DFT results

Q: What does r²SCAN+D3(BJ) give for Al_C (site 3 of 4) in AgC₄NH₃I [P1̄] (1/16 substitution)?
A: The a is 4.506 Å, the b-axis length is 8.007 Å, the lattice constant c is 9.413 Å, the mean dopant–nearest-neighbour distance is 1.577 Å and the relative change in mean atomic volume is 0.628 %.

Task: estimate the WC result for Ba3MnNb2O9 [P-3m1].
Answer: maximum local spin moment 4.372 Bohr magnetons
In the lab, it shows an ordered moment of 4.91 μB (for Mn, 1.5 K, neutron powder diffraction).

Q: What does PBEsol give for H substituting for O (site 1 of 3) in Mg5ZnO6 [R32] (1 in 24)?
A: The substitutional energy is 6.19 eV.

Task: estimate the rVV10 result for a sheet of MnSeTe [P3m1] (number of layers: 1).
Answer: mean nearest-neighbor separation 2.569 Å, z_max − z_min of the atomic positions 3.029 Å and a 3.657 Å

Q: What does PBEsol+DMFT give for TaNbCrFe [P4mm]?
A: The computed energy gap is 0.00 eV.

Q: What does r²SCAN+rVV10 give for the (1 0 0) surface plane of CaNi₂SiAs [I4mm] (7.9 Å thick film)?
A: The computed energy gap is 0.00 eV.

Q: What does r²SCAN give for Sb substituting for Cd (next to 4 Se) in Cd3Se2Te [P31m] (1 in 18)?
A: The a is 7.724 Å, the lattice constant c is 7.308 Å, the mean dopant–neighbour distance over the 4 closest atoms is 2.929 Å and the relative change in mean atomic volume is 1.666 %.

Q: What does r²SCAN give for Cd substituting for Fe in fcc Fe [Fm-3m] (1 in 27)?
A: The a is 3.677 Å, the mean dopant–neighbour distance over the 12 closest atoms is 2.630 Å and the relative change in mean atomic volume is 1.972 %.

Q: What does r²SCAN give for Co₇Pt [Fm3̄m]?
A: The D(E) averaged from about 0.4 eV below to about 0.4 eV above E_F is 0.847 states/eV per atom, the spin polarization near E_F is -71.23 % and the maximum local spin moment is 1.996 Bohr magnetons.

Task: estimate the SCAN+rVV10 result for the (1 1 0) surface plane of ScSbSe [P4/nmm] (8.0 Å thick film).
Answer: D(E) averaged from about 0.2 eV below to about 0.2 eV above E_F 0.506 states/eV per atom

Q: What does optB88-vdW give for La₄Ir₃Cu [Pmm2]?
A: The D(E) averaged from about 0.4 eV below to about 0.4 eV above E_F is 0.564 states/eV per atom.

Q: What does HSE06 give for neutral Oᵢ in L12 CrNi₃ [Pm3̄m] (32-atom host supercell)?
A: The D(E) averaged from about 0.4 eV below to about 0.4 eV above E_F is 0.403 states/eV per atom, the spin polarization near E_F is 80.05 %, the total spin magnetic moment of the cell is 24.21 Bohr magnetons and the maximum local spin moment is 3.303 Bohr magnetons.

Q: What does PBEsol+DMFT give for 1T-niobium disulphide?
A: The maximum dynamically screened moment of a d shell in the paramagnetic state is 0.140 Bohr magnetons and the largest instantaneous d-shell magnetic moment is 1.676 Bohr magnetons.

Q: What does LDA give for the (101̄0) surface plane of CsNa₂Bi [P3̄m1] (9.7 Å thick film)?
A: The D(E) averaged from about 0.2 eV below to about 0.2 eV above E_F is 0.208 states/eV per atom.

Task: estimate the PBEsol result for Y₂ScTi₃Pt₃ [Amm2].
Answer: average volume per atom 19.3 Å³ per atom

Q: What does r²SCAN give for Pb_P (site 2 of 2) in ordered NbAs₀.₅P₀.₅ [C2] (1/9 substitution)?
A: The computed E_gap (HOMO-LUMO) is 0.000 eV.